rhombohedral ordered ZnS₀.₇₅Se₀.₁₂₅Te₀.₁₂₅ in R3m
functional: PET-OMat-S (machine-learned potential)
remark: without LO-TO splitting
highest-frequency Γ mode without LO–TO splitting: 322 cm^-1

rhombohedral ordered In₀.₄Al₀.₆As₀.₄Sb₀.₆ in R3m, -4.5% biaxial strain in the (0001) plane
functional: HSE06 hybrid DFT
remark: without LO-TO splitting
highest-frequency Γ mode without LO–TO splitting: 380 cm^-1

kesterite Cu₂ZnSnS₄, +2% uniaxial strain along [001]
functional: HSE06 hybrid DFT
remark: without LO-TO splitting
highest-frequency Γ mode without LO–TO splitting: 353 cm^-1
measured: unstrained Cu2ZnSnS4 (I-4): highest zone-centre phonon 352 cm⁻¹ (single crystal, polarised Raman scattering)

rhombohedral CaPbSe₂ (calcium lead selenide) in R-3m
functional: GGA-PBEsol
remark: without LO-TO splitting
highest-frequency Γ mode without LO–TO splitting: 197 cm^-1

trigonal Ta₄Nb₅ intermetallic in P-3m1
functional: GGA-PBEsol
remark: without LO-TO splitting
highest-frequency Γ mode without LO–TO splitting: 202 cm^-1

rhombohedral Cs₃AuC₄N₄ in R3c
functional: PET-OMat-S (machine-learned potential)
remark: without LO-TO splitting
highest-frequency Γ mode without LO–TO splitting: 2120 cm^-1

B2 RhAl in Pm-3m, +1% uniaxial strain along [110]
functional: r2SCAN meta-GGA
remark: without LO-TO splitting
highest-frequency Γ mode without LO–TO splitting: 295 cm^-1

V5RuGa2 in P-4m2
functional: PET-OMAD-S (machine-learned potential)
remark: without LO-TO splitting
highest-frequency Γ mode without LO–TO splitting: 281 cm^-1